Task: estimate the hybrid DFT (HSE06) result for AuAgIn4 (P4/mmm) (remark: without LO-TO splitting).
Answer: top optical phonon 145 cm-1

Q: What does MACE-MPA-0 (machine-learned potential) give for LuSb2O4Cl (#123) (under biaxial strain of +1.6% in the (100) plane)?
A: The energy relative to the unstrained cell is 3.136 meV/atom and the mean in-plane stress, positive in tension is 2.036 GPa.

Task: estimate the hybrid DFT (HSE06) result for CaMnSi2O6 (R-3).
Answer: calculated band gap 3.46 eV

Q: What does DFT-PBEsol give for Mo6GaSi (Pm-3)?
A: The phonon-limited resistivity at 300 K is 17.5 μΩ cm.

Q: What does TASK give for Sr2Ca2Bi2S (#139)?
A: The hole mass (harmonic mean over directions) is 0.411 m_e.

Q: What does DFT-PBEsol give for ZrWCoSi2 (#119) (under biaxial strain of +1.5% in the (110) plane) (remark: without LO-TO splitting)?
A: The top optical phonon is 492 cm-1.

Q: What does DFT (LDA) give for Sn3S5Se (#156) (at the lattice parameters of V3S5Se)?
A: The density of states within about 0.2 eV of the Fermi level is 0.368 states/eV per atom.

Q: What does MS-B86bl give for CdHfN2 (#122)?
A: The energy of formation is -0.64 eV/atom.

Task: estimate the WC result for Ti4CO (#10).
Answer: energy of formation -1.36 eV/atom

Q: What does GW (G0W0@LDA) give for rock-salt MgSe (Fm-3m) (-1% biaxial strain in the (001) plane)?
A: The calculated smallest direct gap is 3.599 eV.
In the lab, unstrained MgSe (zinc blende, F-43m) shows a band gap of 4.05 eV (300 K).

Task: estimate the DFT-PBEsol result for CuAu-ordered CuInS2 (+3% (110) biaxial strain, out-of-plane dimension fixed) (remark: without LO-TO splitting).
Answer: top optical phonon 277 cm-1
Experimentally, unstrained CuInS2 (I-42d) has a highest zone-centre phonon of 328 cm⁻¹ (infrared spectroscopy).

Task: estimate the mBJ result for SrLaNS (#160) (at the lattice parameters of CaLaNS).
Answer: calculated smallest direct gap 2.213 eV

Task: estimate the GFN1-xTB (tight binding) result for GaB4N3P2 (#44).
Answer: shear modulus (Hill average) 48.34 GPa, Young's modulus (Hill average) 132.5 GPa, Poisson's ratio (Hill average) 0.370, Vickers hardness (empirical estimate) 7.300 GPa and longitudinal speed of sound in a polycrystal 7.946 km/s

Task: estimate the DFT-PBEsol result for GaAl2P2Sb (#119) (under biaxial strain of +3% in the (001) plane).
Answer: volume 23.7 Å³/atom

Q: What does PET-OMat-S (machine-learned potential) give for LaRuNi (Imma)?
A: The volume is 17.8 Å³/atom.

Q: What does DFT-PBEsol give for pyrochlore Sc2Si2O7 (#227) (at p = 8 GPa)?
A: The volume is 8.8 Å³/atom.
In experiments on Sc2Si2O7 (C2/m) at ambient pressure, the volume is 11.47 Å³/atom (diffraction).